Calculated properties

HSE06 hybrid DFT gives Zr2Co2BiSb [P-4m2] a calculated direct band gap of 1.45 eV.
HSE06 hybrid DFT predicts that Mg5SnTe3 [R3m] has a calculated direct band gap of 1.22 eV.
DFT (PBE) gives potassium hexafluorovanadate(V) [Fm-3m] a calculated direct band gap of 3.30 eV.
HSE06 hybrid DFT predicts that antimony(III) oxyfluoride [P212121] has a calculated direct band gap of 4.92 eV.
r2SCANh gives Ra2AcNbO6 [I4/m] a calculated direct band gap of 4.46 eV, a theoretical density of 8.36 g/cc and an energy relative to competing phases of 0 meV per atom.
HSE06 hybrid DFT predicts that B-type praseodymium(III) oxide (remark: 4f levels left out) has a calculated direct band gap of 5.15 eV.
HSE06 hybrid DFT predicts that BaZnO2 [P3121] has a calculated direct band gap of 3.96 eV.
r2SCAN meta-GGA predicts that InCa3As3 [Pnma] has a calculated direct band gap of 1.13 eV.
HSE06 hybrid DFT gives GaKGe [P63/mmc] a calculated direct band gap of 1.03 eV.
DFT (PBE) predicts that CuCeCsTe3 [Cmcm] has a calculated direct band gap of 0.46 eV.
r2SCAN meta-GGA predicts that dolomite-type MgSnB2O6 has a calculated direct band gap of 4.77 eV.
r2SCAN+rVV10 gives FeMnSe2 [P42/nmc] a calculated direct band gap of 0.45 eV.
r2SCAN+U gives vanadium(V) oxide [C2/m] a calculated direct band gap of 2.84 eV. When V2O5 (Pmmn) is measured, the smallest direct gap is 2.3 eV (powder, diffuse reflectance).
HSE06 hybrid DFT gives lutetium oxyhydroxide [P21/m] a calculated direct band gap of 5.63 eV.
r2SCAN+U predicts that NiTl2F4 [I4/mmm] has a calculated direct band gap of 3.82 eV.
HSE06 hybrid DFT gives perovskite rubidium copper trifluoride [I4/mcm] a calculated direct band gap of 4.66 eV.
r2SCAN+U gives TaCoO4 [I41md] (NSP calculation) a calculated direct band gap of 2.25 eV.
HSE06 hybrid DFT predicts that ThTl2F6 [P-62m] has a calculated direct band gap of 4.77 eV.
r2SCAN meta-GGA predicts that Nb3N5 [Cmcm] has a calculated direct band gap of 1.38 eV.
HSE06 hybrid DFT predicts that Mo2YCsO8 [P-3m1] has a calculated direct band gap of 5.58 eV.
HSE06 hybrid DFT predicts that Be2MgN2 [P-3m1] has a calculated direct band gap of 6.60 eV.
r2SCAN meta-GGA gives La2CrReO8 [P-1] a calculated direct band gap of 0.84 eV.
r2SCAN meta-GGA gives W2CuLi3O8 [R-3m] a calculated direct band gap of 1.90 eV.
HSE06 hybrid DFT gives TlAl2PS6 [I4/mcm] a calculated direct band gap of 3.06 eV.
HSE06 hybrid DFT gives Bi2MgCaK2 [Pccm] a calculated direct band gap of 1.34 eV.
HSE06+D3 predicts that TiAgO2F [I212121] has a calculated direct band gap of 3.19 eV, a theoretical density of 6.06 g/cc and an energy relative to competing phases of 25 meV per atom.
HSEsol gives Ba3CsGeCl3 [Pmmm] a calculated direct band gap of 0.33 eV, a theoretical density of 4.09 g/cc and an energy relative to competing phases of 34 meV per atom.
HSE06 hybrid DFT predicts that HgLaNaF6 [P3] has a calculated direct band gap of 5.64 eV.
HSE06 hybrid DFT predicts that MgAl2H8 [P2] has a calculated direct band gap of 4.81 eV.
HSE06 hybrid DFT gives CsBaBiWO6 [F-43m] a calculated direct band gap of 3.31 eV.
r2SCAN+U gives V2LiO5 [Cm] a calculated direct band gap of 1.24 eV.
r2SCAN+rVV10 predicts that Sc2SeS2 [Fddd] has a calculated direct band gap of 0.98 eV.